Compound; Space group; Theory; Result; measured
Mg5Zr4; I4/mmm, no. 139; MACE-MPA-0 (machine-learned potential); "second-order elastic constant C44 49.86 GPa; ν_VRH 0.269; isotropic aggregate VP 4.715 km/s; polycrystalline shear wave velocity 2.649 km/s; θD from elastic constants 309.9 K"; -
ordered Cd0.5Zn0.5Te; P4/mmm, no. 123; PET-OMAD-S (machine-learned potential); "second-order elastic constant C44 11.98 GPa; ν_VRH 0.323; isotropic aggregate VP 3.316 km/s; polycrystalline shear wave velocity 1.696 km/s; θD from elastic constants 193.5 K"; -
Ni5CuAl4; P4/mmm; DFT-PBEsol; "second-order elastic constant C44 127.6 GPa; ν_VRH 0.349"; -
zinc-blende CdSe; F-43m; DFT-PBEsol; "second-order elastic constant C44 22.47 GPa; ν_VRH 0.367; isotropic aggregate VP 3.598 km/s; polycrystalline shear wave velocity 1.650 km/s; θD from elastic constants 181.7 K"; CdSe (P63mc): Poisson's ratio = 0.37, longitudinal speed of sound = 3.57 km/s (single crystal, low temperature, resonant Brillouin scattering), transverse speed of sound = 1.622 km/s (polycrystal, 295 K, ultrasonic pulse-echo), Debye temperature = 181 K
Ti6C; P-31m, no. 162; MACE-MPA-0 (machine-learned potential); "second-order elastic constant C44 39.60 GPa; ν_VRH 0.356; isotropic aggregate VP 6.435 km/s; polycrystalline shear wave velocity 3.044 km/s; θD from elastic constants 408.9 K"; -
LaY3Ag2; P4/mmm, no. 123; SevenNet-l3i5 (machine-learned potential); "second-order elastic constant C44 17.45 GPa; ν_VRH 0.342; isotropic aggregate VP 3.351 km/s; polycrystalline shear wave velocity 1.642 km/s; θD from elastic constants 180.6 K"; -
Zr3RhFe2Al3; P-62m, no. 189; MACE-MPA-0 (machine-learned potential); "second-order elastic constant C44 77.22 GPa; ν_VRH 0.350; isotropic aggregate VP 5.146 km/s; polycrystalline shear wave velocity 2.470 km/s; θD from elastic constants 325.3 K"; -
Zr3Ni4; I4/mmm, no. 139; MACE-MPA-0 (machine-learned potential); "second-order elastic constant C44 47.92 GPa; ν_VRH 0.312; isotropic aggregate VP 4.796 km/s; polycrystalline shear wave velocity 2.507 km/s; θD from elastic constants 332.2 K"; -